DFT results

AM05+SOC predicts that Mn2Al [P-62m] has a magnetic moment of 0.93 μB per atom. WC gives PuIn3 [P4/mmm] (remark: not the ground state) a magnetic moment of 0.00 μB per atom. DSH predicts that NaCrSe2 [P-3m1] has a magnetic moment of 0.75 μB per atom. In experiments on NaCrSe2 (R-3m), the saturation moment per atom is 0.75 μB (single crystal, in a saturating field, 2 K, SQUID magnetometry). DFT (PBEsol) gives Co4In3Ni3 [P3m1] a magnetic moment of 0.80 μB per atom.